First-principles data

[r2SCANh] Sc2TeO6 (scandium tellurate) (No. 150): theoretical E_gap = 4.76 eV
[DFT-r2SCAN] COZr2(110) (No. 15): workfunction = 3.25 eV
[DFT-r2SCAN] NOTi3(103) (No. 44): E_surf = 1.60 J/m²
[strained cells' levels (r2SCAN, without spin-orbit coupling)] stannite-type copper zinc silicon sulfide: deformation potential E_def of the valence band = 1.3 eV
[HSE06 with spin-orbit coupling where it matters, averaged at 300 K, over all directions] BaTe3O7 (P21/c): ⟨mh*⟩ (HSE06) = 14.59 mₑ
[vdW-DF3-opt2] BiInS4 (P2/m): calculated density = 5.09 g/cm³, energy above the lowest-energy combination of other phases = 144 meV per atom, DOS at the Fermi level = 0.08 per eV per atom
[strained cells' stresses (r2SCAN+rVV10)] HgRb2SnTe4 (No. 121): longitudinal modulus used as AMSET input = 36 GPa
[harmonic phonons (r2SCAN, with PBEsol+U's Born charges)] perovskite thallium manganese fluoride, element: Tl: r2SCAN rms vibrational amplitude of Tl per Cartesian direction at 0 K = 0.0441 Å, r2SCAN rms vibrational amplitude of Tl per Cartesian direction at 298 K = 0.1432 Å, minimum frequency of the Γ-point optical and cell-doubling zone-boundary phonons (r2SCAN) = 37 1/cm
[DFT-r2SCAN] Bi2O2(TeO3) (Aem2): magnetization M = 0.00 μB/atom
[Boltzmann equation in r2SCAN+rVV10] chalcopyrite copper gallium disulfide: wave-like tunneling fraction of the lattice thermal conductivity at 300 K from the Boltzmann transport equation with r2SCAN = 1.33 %, ratio of κL in the most conductive direction to that in the least conductive at 300 K (Boltzmann transport, r²SCAN) = 1.12, minimum over directions of the lattice thermal conductivity κl at 300 K from r2SCAN Boltzmann transport = 12.04 W m⁻¹ K⁻¹, average relative linewidth ⟨Γ/ω⟩ at 300 K from the r2SCAN phonon Boltzmann equation = 2.24 %, direction-averaged lattice contribution to the thermal conductivity at 300 K from Boltzmann transport theory at the r2SCAN level = 12.54 W m⁻¹ K⁻¹ [experiment: thermal conductivity = 9.3 W/(m K) (295 K)]
[DFT-r2SCAN] P2PrZn2 (No. 164) (remark: 4f levels left out): theoretical E_gap = 0.00 eV
[r2SCAN+U with independent particles and r2SCAN+U's gap, at long wavelengths] Cu5O10P2 (No. 2): long-wavelength birefringence in the independent-particle approximation = 0.161, index of refraction n(λ → ∞) at the independent-particle level = 2.03
[DFT-r2SCAN] CS4Sc5 (No. 87): magnetization M = 0.00 μB/atom
[HSE06 with spin-orbit coupling where it matters, at 300 K] tetragonal strontium stannate: density of states effective mass for electrons mde with the HSE06 hybrid functional = 0.30 mₑ
[r2SCAN+rVV10] N2SSc3 (No. 164): mean atomic volume = 13.2 Å³/atom
[r2SCAN+U] CaNb2O6 (Pc): mean atomic volume = 13.1 Å³/atom [experiment: CaNb2O6 (Pbcn): volume = 12.41 Å³/atom (diffraction)]
[r2SCAN+rVV10] Ta2VSe6 (P-31m): calculated density = 7.36 g/cm³, energy above the lowest-energy combination of other phases = -11 meV per atom, cohesive energy (E_coh) = 5.14 eV/atom, DOS at the Fermi level = 0.10 per eV per atom
[DFT-r2SCAN] L12 NbRu3 (Pm-3m): line resistivity at 8 nm linewidth and 300 K (square cross-section, r2SCAN) = 19.7 μΩ·cm
[a symmetry test for piezoelectricity] GaO4ScZn (No. 10): max. harvester FoM e31,f²/ε = 0.0 GPa, hydrostatic piezoelectric strain constant = 0.0 pC/N, maximum shear-mode piezoelectric charge coefficient = 0.0 pC/N, maximum thickness-shear electromechanical coupling coefficient k² = 0.0 %
[a photodiode's simulation (drift-diffusion, with HSE06's gap and carriers and r2SCAN+rVV10's spectrum)] SbSe2 (No. 12): photodetector bandwidth = 18.46 GHz, bandwidth-efficiency product (BEP) = 15.82 GHz, saturation photocurrent density = 32172.1 A/cm²
[r2SCAN+rVV10] Cu3Ga3Se2Te4 (No. 5): κL along the highest-κ direction at 300 K (r2SCAN, BTE) = 7.58 W m⁻¹ K⁻¹
[DFT-r2SCAN] MnO4Ti2 spinel: formation energy = -2.83 eV/atom
[DFT-r2SCAN] HgMg3O4 (No. 31): modulus of elasticity in shear = 38 GPa, Young's modulus of elasticity = 103 GPa
[DFT-HSE06] AlCu2InSe4 (No. 82): theoretical minimum direct energy gap = 1.50 eV